Computed values

With HSE06, we obtain for RbAuBr2 (R-3m) a calculated minimum vertical gap between the valence and conduction bands of 4.94 eV, a calculated band-gap energy (incl. SOC) of 4.18 eV and a calculated smallest direct gap including spin–orbit coupling (SOC) of 4.63 eV. Calculations on GaRb5Br6 (#12) with HSE06 yield a calculated minimum vertical gap between the valence and conduction bands of 4.81 eV and a calculated band-gap energy (incl. SOC) of 4.79 eV. Calculations on FrAsSe3 (#4) with HSE06 yield a calculated minimum vertical gap between the valence and conduction bands of 2.15 eV, a calculated band-gap energy (incl. SOC) of 2.05 eV and a calculated smallest direct gap including spin–orbit coupling (SOC) of 2.06 eV. With r2SCAN+rVV10, we obtain for ZrK2I2Cl4 (#139) a calculated minimum vertical gap between the valence and conduction bands of 2.95 eV and a calculated band-gap energy (incl. SOC) of 2.73 eV. With HSE06, we obtain for Pu2PbKBr8 (#10) a calculated minimum vertical gap between the valence and conduction bands of 0.11 eV. With HSE06, we obtain for Zn3AsIBr2 (#6) a calculated minimum vertical gap between the valence and conduction bands of 2.39 eV, a calculated band-gap energy (incl. SOC) of 2.33 eV and a calculated smallest direct gap including spin–orbit coupling (SOC) of 2.33 eV. With r2SCAN+rVV10, we obtain for C16H12F4N2O3S (P-1) a calculated minimum vertical gap between the valence and conduction bands of 2.81 eV. With HSE06, we obtain for Cs4H2IBr (#10) a calculated minimum vertical gap between the valence and conduction bands of 4.00 eV, a calculated band-gap energy (incl. SOC) of 3.93 eV and a calculated smallest direct gap including spin–orbit coupling (SOC) of 3.99 eV. Calculations on MnLi5N4 (#59) with HSE06 yield a calculated minimum vertical gap between the valence and conduction bands of 1.97 eV and a calculated band-gap energy (incl. SOC) of 1.97 eV. Calculations on TiMnRb2S4 (#70) with HSE06 yield a calculated minimum vertical gap between the valence and conduction bands of 2.69 eV. Calculations on Ru3Cu2O8 (#12) with HSE06 yield a calculated minimum vertical gap between the valence and conduction bands of 1.48 eV. With HSE06, we obtain for Ta2K2O3F6 (#62) a calculated minimum vertical gap between the valence and conduction bands of 5.62 eV, a calculated band-gap energy (incl. SOC) of 5.51 eV and a calculated smallest direct gap including spin–orbit coupling (SOC) of 5.51 eV. With r2SCAN+rVV10, we obtain for C2H9N4NaO3S (#2) a calculated minimum vertical gap between the valence and conduction bands of 3.68 eV. With HSE06, we obtain for C20H22CdN8O6 (P-1) a calculated minimum vertical gap between the valence and conduction bands of 2.91 eV and a calculated band-gap energy (incl. SOC) of 2.84 eV. Calculations on C8H12ClN3O3S (#4) with HSE06 yield a calculated minimum vertical gap between the valence and conduction bands of 4.09 eV and a calculated band-gap energy (incl. SOC) of 4.07 eV. Calculations on RbHgHF6 (#2) with HSE06 yield a calculated minimum vertical gap between the valence and conduction bands of 2.72 eV, a calculated band-gap energy (incl. SOC) of 2.77 eV and a calculated smallest direct gap including spin–orbit coupling (SOC) of 2.78 eV. With HSE06, we obtain for PuAuCd2O6 (#12) a calculated minimum vertical gap between the valence and conduction bands of 3.07 eV. With HSE06, we obtain for SrBaSeS (#160) a calculated minimum vertical gap between the valence and conduction bands of 3.38 eV, a calculated band-gap energy (incl. SOC) of 2.87 eV and a calculated smallest direct gap including spin–orbit coupling (SOC) of 3.26 eV. With HSE06, we obtain for PuHBr2 (#160) a calculated minimum vertical gap between the valence and conduction bands of 3.19 eV. With HSE06, we obtain for HgRbCl2F (#11) a calculated minimum vertical gap between the valence and conduction bands of 3.79 eV, a calculated band-gap energy (incl. SOC) of 3.78 eV and a calculated smallest direct gap including spin–orbit coupling (SOC) of 3.79 eV. With HSE06, we obtain for InMgKP2 (#12) a calculated minimum vertical gap between the valence and conduction bands of 1.84 eV and a calculated band-gap energy (incl. SOC) of 1.82 eV. Calculations on Fe2(C2O4)(HPO4)2·4H2O (#14) with HSE06 yield a calculated minimum vertical gap between the valence and conduction bands of 4.11 eV. Calculations on iron dititanate (#63) with HSE06 yield a calculated minimum vertical gap between the valence and conduction bands of 2.00 eV. With HSE06, we obtain for Ga2CdSeS3 (#1) a calculated minimum vertical gap between the valence and conduction bands of 3.00 eV and a calculated band-gap energy (incl. SOC) of 2.96 eV. Calculations on C24H16Cl4I2N4O4Ru2 (#2) with HSE06 yield a calculated minimum vertical gap between the valence and conduction bands of 3.20 eV, a calculated band-gap energy (incl. SOC) of 3.03 eV and a calculated smallest direct gap including spin–orbit coupling (SOC) of 3.06 eV. Calculations on NaGdPdO3 (C2/m) with HSE06 yield a calculated minimum vertical gap between the valence and conduction bands of 2.66 eV. With HSE06, we obtain for C9H13CuIN9S3 (#2) a calculated minimum vertical gap between the valence and conduction bands of 2.48 eV, a calculated band-gap energy (incl. SOC) of 2.47 eV and a calculated smallest direct gap including spin–orbit coupling (SOC) of 2.47 eV. With HSE06, we obtain for NaCsSiS3 (#2) a calculated minimum vertical gap between the valence and conduction bands of 4.33 eV and a calculated band-gap energy (incl. SOC) of 4.21 eV. With r²SCAN, we obtain for K2Pu3O14Se2 (#2) a calculated minimum vertical gap between the valence and conduction bands of 1.11 eV and a calculated band-gap energy (incl. SOC) of 1.03 eV. With GW (G0W0 from r2SCAN), we obtain for α-gallium phosphate a calculated minimum vertical gap between the valence and conduction bands of 8.45 eV, a QP renormalization factor Z_VBM of 0.81, a spectral weight of the quasiparticle peak at the CBM of 0.86, a calculated band-gap energy (incl. SOC) of 8.31 eV and a calculated smallest direct gap including spin–orbit coupling (SOC) of 8.45 eV. When GaPO4 (P3121) is measured, the band gap is 7.1 eV. Calculations on MnH2P3O10·2H2O (P2/c) with r2SCAN+U+rVV10 yield a calculated minimum vertical gap between the valence and conduction bands of 1.89 eV. With r²SCAN, we obtain for alumina (#6) a calculated minimum vertical gap between the valence and conduction bands of 5.28 eV. Measurements on Al2O3 (hR10, R-3c) find a band gap of 8.7 eV (ceramic, >99% purity).